Calculated properties

Task: estimate the PBEsol result for BaIrPbO6 in P312.
Answer: calculated E_gap 0.00 eV

Task: estimate the HSE06@PBE result for Ag6AsPS6 in R3.
Answer: calculated E_gap 1.95 eV

Q: What does HSE06+D3(BJ) give for HfTiZrS3Se3 in R3?
A: The calculated E_gap is 0.97 eV.

Task: estimate the r2SCAN+SOC result for PdO2F in C2221 (+1.5% equibiaxial strain in (010)).
Answer: calculated E_gap 0.00 eV

Task: estimate the sX-LDA result for HRhS2 in Pmn21 (remark: doubtful: the k-points may have missed a band edge, or a crossing of bands).
Answer: calculated E_gap 1.37 eV

Q: What does HSE06 give for Ba2ZrSnO6 in P4/mmm?
A: The calculated E_gap is 3.94 eV.
When BaZr0.5Sn0.5O3 (alloy, Pm-3m) is measured, the band gap is 4.2 eV (UV-vis diffuse reflectance at room temperature).

Task: estimate the HSE06 result for CsCl-type SrTe in Pm-3m (at p = 2 GPa).
Answer: calculated E_gap 0.98 eV
Experimentally, SrTe (Fm-3m) at ambient pressure has a smallest direct gap of 3.6 eV (optical spectroscopy).

Task: estimate the WC result for cubic quadruple perovskite CaMn7O12 (remark: not the ground state).
Answer: calculated E_gap 0.00 eV

Q: What does HSE06 give for Zr4NiGa in P4/mcc?
A: The calculated E_gap is 0.00 eV.

Task: estimate the HSE06+D3(BJ) result for InGaS3 in Cmc21.
Answer: calculated E_gap 2.81 eV
In the lab, InGaS3 (P61) shows a band gap of 2.73 eV (imaging spectroscopic ellipsometry).

Task: estimate the rev-vdW-DF2 result for ZrCoSi in Pnma (+1.2% equibiaxial strain in (010)).
Answer: calculated E_gap 0.00 eV

Q: What does LDA give for Cd2HgS2Te in Imm2?
A: The calculated E_gap is 0.00 eV.

Q: What does PBEsol give for Ba6MgAu in I4/mmm?
A: The calculated E_gap is 0.00 eV.

Q: What does HSE06+D3(BJ) give for WSnS2Se2 in R3m (at p = 3 GPa) (remark: doubtful)?
A: The calculated E_gap is 0.24 eV.

Q: What does vdW-DF3-opt2 give for Pt2In3 in P-3m1?
A: The calculated E_gap is 0.00 eV.

Q: What does HSE06@PBE give for a free-standing 2D crystal of WSSe?
A: The calculated E_gap is 2.18 eV.

Q: What does HSE06 give for Hg3Zn5S6Se2 in P3m1 (+0.8% equibiaxial strain in (0001))?
A: The calculated E_gap is 0.78 eV.

Q: What does PBEsol+DMFT give for ZrAlFe3Co in R3m (remark: not the ground state)?
A: The calculated E_gap is 0.00 eV.

Task: estimate the HSE06 result for BaCa2GaO4F in I4/mcm (-3% equibiaxial strain in (001)).
Answer: calculated E_gap 6.23 eV

Task: estimate the HSE06 result for MoPt5Cu4 in P4/mmm.
Answer: calculated E_gap 0.00 eV

Q: What does PBEsol give for Sn4As3P in Pm-3m?
A: The calculated E_gap is 0.00 eV.

Q: What does DD-r2SCANH give for MgCdGe2As4 in C2 (C2 order)?
A: The calculated E_gap is 1.01 eV.

Task: estimate the r2SCAN result for monoclinic AgSbS2 in C2/c (initialized in the C2 phase).
Answer: calculated E_gap 1.58 eV
Experimentally, it has a band gap of 1.7 eV (miargyrite).

Q: What does MVS give for GeSe2 in I-42d (-0.5% equibiaxial strain in (110))?
A: The calculated E_gap is 2.55 eV.
When unstrained GeSe2 (amorphous) is measured, the optical gap is 2.18 eV (298 K, Tauc gap).